Calculated properties

| formula | space group | system | functional | calculated direct band gap [eV] | expt. |
|---|---|---|---|---|---|
| willemite-II silicon nitride | - | (001) biaxial strain, ε_∥ = -1.5%, ε_⊥ = 0 | PBE0 | 6.559 | unstrained Si3N4 (c (cubic), Fd-3m): band gap 4.8 eV |
| SnSi3O8 | C2, no. 5 | - | GGA-PBEsol | 3.518 | - |
| ilmenite-type lithium tantalate | - | - | HSE06@PBE | 6.297 | LiTaO3 (R3c): smallest direct gap 4.9 eV (298 K) |
| NaAgO | F-43m, no. 216 | -1% biaxial strain parallel to (001) | PBE0 | 0.832 | - |
| WMoS3Se | Cm, no. 8 | +3% biaxial strain parallel to (100) | HSE06@PBE | 1.530 | - |
| magnesium sulfide | P3m1, no. 156 | (0001) biaxial strain, ε_∥ = +2%, ε_⊥ = 0 | PBEsol+D3(BJ) | 3.147 | - |
| RbMg2AsS | I-4m2, no. 119 | - | GGA-PBE | 0.961 | - |
| Li2TaNbS6 | R3, no. 146 | +1% biaxial strain parallel to (0001) | HSE06@PBE | 1.861 | - |
| SrMgS2 | P4/mmm, no. 123 | - | HSE | 2.522 | - |
| BiSbS3 | - | sheet, -1.6% biaxial strain in its plane | r²SCAN | 1.490 | - |
| matlockite (PbFCl) | P4/nmm | - | r²SCAN | 3.922 | optical gap 4.59 eV (single crystal, transmission edge) |
| In4Te2SeS | Cm, no. 8 | -2.25% biaxial strain parallel to (100) | HSE06@PBE | 1.050 | - |
| Ge4S2SeTe | Pm, no. 6 | - | GGA-PBE | 0.791 | - |
| ScInAl2N4 | P3m1, no. 156 | using the ScGaAl2N4 cell parameters | PBEsol0 | 3.697 | - |
| K2TaNbO6 | Fm-3m, no. 225 | - | HSE | 3.170 | - |
| HfTi2O6 | C222, no. 21 | pressure: 2 GPa | PBEsol0 | 6.251 | - |
| MgSnO2 | P4mm, no. 99 | - | HSE06@PBE | 2.811 | - |
| Na4HgP2 | R-3m, no. 166 | - | PBE0@PBE | 2.460 | - |
| MgCd2HgSe4 | Pmm2, no. 25 | uniaxial strain ∥ [010]: -1.5% | HSE06@PBE | 1.253 | - |
| cadmium selenide | P63mc, no. 186 | using the CdS cell parameters | HSE06@PBE | 1.797 | unstrained CdSe (hexagonal, P63mc): band gap 1.75 eV |
| cubic CsGeCl3 | Pm-3m | - | r²SCAN | 0.986 | - |
| cubic potassium hexabromostannate | - | using the K2SeBr6 cell parameters | PBE0@PBE | 2.895 | - |
| In2GaAlO6 | R3, no. 146 | (11-20) biaxial strain, ε_∥ = +1.5%, ε_⊥ = 0 | GGA-PBE | 2.083 | - |
| Cd2SeTe | P-4m2, no. 115 | - | mBJ | 1.551 | - |